DFT results

- CoNi in Pnma: rev-vdW-DF2 net moment 1.16 μB/atom; vs lab value: CoNi (alloy, Fm-3m): saturation moment per atom 1.235 μB (magnetic induction)
- ErCo₂Si₂ in I4/mmm, (100) face, film thickness 7.6 Å: DFT-PBEsol net moment 0.52 μB/atom
- IrPt₂, thin (101̄0)-oriented layer, around 12 Å thick, {211} surface in the parent cubic setting, substitutional Ni on the outermost Pt sites: DFT-PBEsol net moment 0.18 μB/atom
- CrP4, (001) film, about 11 Å thick, with As for the outermost P: DFT-r2SCAN (remark: doubtful) net moment 0.17 μB/atom
- Fe₂CoSn₃ in Cmmm: optB88-vdW net moment 0.45 μB/atom
- Ba₂PtNi in R3m, (112̄0) face, film thickness 4.3 Å: optPBE-vdW net moment 0.00 μB/atom
- Fe₅Si₃ in Im3̄m: DFT-r2SCAN net moment 0.50 μB/atom; vs lab value: Fe5Si3 (D8_8 (Mn5Si3 type), P63/mcm): saturation moment per atom 0.606 μB (0 K)
- La2CoNiO6 in R-3, (11-20) surface, 5.4 Å film: HSE12s net moment 0.30 μB/atom